DFT results

| formula | symmetry | system | measured | theory | remark | result |
|---|---|---|---|---|---|---|
| Li2ZnSi3 (11-20) | P3m1 | film thickness 8.1 Å | - | optB86b-vdW | - | theoretical E_g 0.00 eV |
| InGaSeTe | P3m1 | isolated sheet, 3 monolayers | - | DFT (r2SCAN) | doubtful | electron affinity 4.34 eV |
| NiSi3P4 | I-42m | - | a = 5.155, c = 10.345 Å (tetragonal famatinite type, 300 K, powder XRD) | DFT (r2SCAN) | - | a-axis length 5.164 Å; unit cell dimension c 10.36 Å |
| double perovskite LiLa2TaO6 (010) | - | film thickness 8.6 Å | - | HSE06@PBE | - | VBM depth below vacuum 6.56 eV |
| tetrataenite (NiFe) | - | - | Fe0.5Ni0.5 (alloy, Fm-3m): ordered moment 2.54 μB (single crystal, for Fe, 300 K, disordered, neutron scattering) | DFT (PBEsol) | - | near-Fermi-level density of states (DOS, window half-width ≈ 0.2 eV) 0.639 states/eV per atom; average Fermi velocity 4.558 10⁵ m/s; spin polarization near E_F -48.17 %; maximum site-projected spin moment 2.683 μ_B |
| In4PAs2Sb | Amm2 | - | - | DFT (PBE) | - | a-axis length 4.413 Å; b-axis lattice constant 8.854 Å; unit cell dimension c 12.48 Å |
| B2AsSb (11-20) | P3m1 | film thickness 7.1 Å | - | HSEsol | - | theoretical direct band gap 1.768 eV |
| KLi2PS4 | I-42m | neutral Li(P) center, 32-atom cell, chemical potentials of the pure elements | - | DFT (LDA) | - | energy of formation 3.28 eV |
| Al2NP (11-20) | P3m1 | film thickness 5.2 Å | - | DFT (PBEsol) | - | mean nearest-neighbor separation 1.967 Å; z_max − z_min of the slab's atomic positions 4.327 Å; closest atom–atom distance 1.809 Å |
| CsCl-type LiPb (110) | - | film thickness 5.0 Å | - | DFT (PBEsol) | - | near-Fermi-level density of states (DOS, window half-width ≈ 0.2 eV) 0.577 states/eV per atom |
| GeSi5 (11-20) | P3m1 | film thickness: 7.8 Å, termination: H | - | DFT (PBE) | - | electron affinity 3.49 eV |
| AgNO2 | Imm2 | neutral v(Ag) center, 32-atom cell, chemical potentials of the pure elements | - | r²SCAN+rVV10 | doubtful: it includes the strain energy of another functional's geometry | energy of formation 1.09 eV |
| ZnCdSn2O6 | R3 | - | - | DFT (PBEsol) | - | electron effective mass m* 0.17 m_e |
| AlGaB2P4 | P3m1 | neutral Al-on-B antisite (site 1 of 2), 32-atom cell, from the pure elements | - | MACE-MPA-0 (machine-learned potential) | - | energy of formation -0.71 eV |
| Ti2PtAu | P4/mmm | - | - | DFT (PBEsol) | - | formation energy from the elements -0.66 eV atom⁻¹ |
| GaAl3P3As | Pmm2 | Cd(Ga) center, on 1 of 4 sublattice sites | - | PET-MAD-S 1.6 (machine-learned potential) | - | substitution energy 1.19 eV |